{"formula": "hexagonal Y5Ga3 intermetallic", "sg": "P63/mcm, no. 193", "xc": "r2SCAN", "V/N [A^3/atom]": 26.5, "measured": "Y5Ga3 (P4/ncc): volume 25.85 Å³/atom (diffraction)"}
{"formula": "monoclinic Cs2SiSe3", "sg": "C2/m, no. 12", "xc": "r2SCAN+rVV10", "V/N [A^3/atom]": 36.2}
{"formula": "tetragonal Ca10As4O3", "sg": "I4/mmm, no. 139", "xc": "r2SCAN+rVV10", "V/N [A^3/atom]": 21.0}
{"formula": "triclinic Tc4Al11 intermetallic", "sg": "P-1, no. 2", "xc": "r2SCAN", "V/N [A^3/atom]": 14.9}
{"formula": "rhombohedral Hg5Se4S", "sg": "R3m, no. 160", "xc": "r2SCAN+rVV10", "V/N [A^3/atom]": 28.3}
{"formula": "monoclinic Ta6W5Ir intermetallic", "sg": "C2/m, no. 12", "xc": "r2SCAN", "V/N [A^3/atom]": 16.6}
{"formula": "Na6MgO4", "sg": "P63mc", "xc": "r2SCAN+rVV10", "V/N [A^3/atom]": 12.9}
{"formula": "orthorhombic Al5Sb3Te3", "sg": "Pmm2, no. 25", "xc": "r2SCAN", "V/N [A^3/atom]": 31.1}
{"formula": "triclinic RbCdGeAs2", "sg": "P-1, no. 2", "xc": "r2SCAN+rVV10", "V/N [A^3/atom]": 27.3, "measured": "volume 27.30 Å³/atom (173 K, diffraction)"}
{"formula": "ScAg4", "sg": "I4/m", "xc": "r2SCAN", "V/N [A^3/atom]": 17.8, "measured": "volume 17.58 Å³/atom (diffraction)"}
{"formula": "rhombohedral zinc aluminum telluride (Zn3Al2Te6)", "sg": "R3, no. 146", "xc": "r2SCAN", "V/N [A^3/atom]": 30.4}
{"formula": "rhombohedral yttrium scandium sulfide (YSc3S6)", "sg": "R-3, no. 148", "xc": "r2SCAN+rVV10", "V/N [A^3/atom]": 22.5}
{"formula": "HgBeSi2N4", "sg": "I-4", "xc": "r2SCAN", "V/N [A^3/atom]": 10.3}
{"formula": "Cu2HgSiSe2S2", "sg": "C2", "xc": "r2SCAN", "V/N [A^3/atom]": 20.8}
{"formula": "trigonal manganese tantalum oxide (Mn4Ta2O9)", "sg": "P-3c1, no. 165", "xc": "r2SCAN", "V/N [A^3/atom]": 11.6}
{"formula": "manganochromite (manganese chromite)", "xc": "r2SCAN", "V/N [A^3/atom]": 10.6, "measured": "volume 10.72 Å³/atom (diffraction)"}
{"formula": "tetragonal Mg4ZnIn3 intermetallic", "sg": "P4/mmm, no. 123", "xc": "r2SCAN+rVV10", "V/N [A^3/atom]": 21.1}
{"formula": "Sc4Bi3Te", "sg": "Pmm2", "xc": "r2SCAN+rVV10", "V/N [A^3/atom]": 26.8}
{"formula": "monoclinic manganese tetraboride (MnB4)", "sg": "P21/c, no. 14", "xc": "revTPSS", "V/N [A^3/atom]": 7.1, "measured": "MnB4 (C2/m): volume 7.33 Å³/atom (diffraction)"}
{"formula": "rhombohedral Co3GaAl3 intermetallic", "sg": "R-3m, no. 166", "xc": "r2SCAN", "V/N [A^3/atom]": 12.8}
{"formula": "monoclinic zirconium tin oxide (ZrSnO4)", "sg": "P2/c, no. 13", "xc": "r2SCAN", "V/N [A^3/atom]": 12.2}
{"formula": "hexagonal Zr6CoGa2 intermetallic", "sg": "P-62m, no. 189", "xc": "r2SCAN", "V/N [A^3/atom]": 19.8}
{"formula": "orthorhombic Nd2Zn2Ga3 intermetallic", "sg": "Cmcm, no. 63", "xc": "r2SCAN", "V/N [A^3/atom]": 20.7}
{"formula": "cubic Fe7Pt intermetallic", "sg": "Im-3m, no. 229", "xc": "r2SCAN", "V/N [A^3/atom]": 12.4}
{"formula": "tetragonal Na8Sr intermetallic", "sg": "I4/mmm, no. 139", "xc": "r2SCAN", "V/N [A^3/atom]": 40.3}
{"formula": "CrNb3S6", "sg": "P6322", "xc": "r2SCAN", "V/N [A^3/atom]": 17.7}
{"formula": "hexagonal hafnium tantalum indium carbide (Hf2TaInC2)", "sg": "P63/mmc, no. 194", "xc": "r2SCAN", "V/N [A^3/atom]": 15.2}
{"formula": "orthorhombic SrCaMnTiO6", "sg": "Pma2, no. 28", "xc": "r2SCAN+U", "V/N [A^3/atom]": 11.2}
{"formula": "CsTe2O6", "sg": "R-3m", "xc": "r2SCAN", "V/N [A^3/atom]": 15.7, "measured": "volume 15.55 Å³/atom (298 K, diffraction)"}
{"formula": "LiYCu2P2", "sg": "P-3m1", "xc": "r2SCAN", "V/N [A^3/atom]": 14.9}
{"formula": "monoclinic Cu2ZnSiTeS3", "sg": "Cm, no. 8", "xc": "r2SCAN+rVV10", "V/N [A^3/atom]": 19.6}
{"formula": "monoclinic KBaBP2O8", "sg": "Cc, no. 9", "xc": "r2SCAN", "V/N [A^3/atom]": 14.4}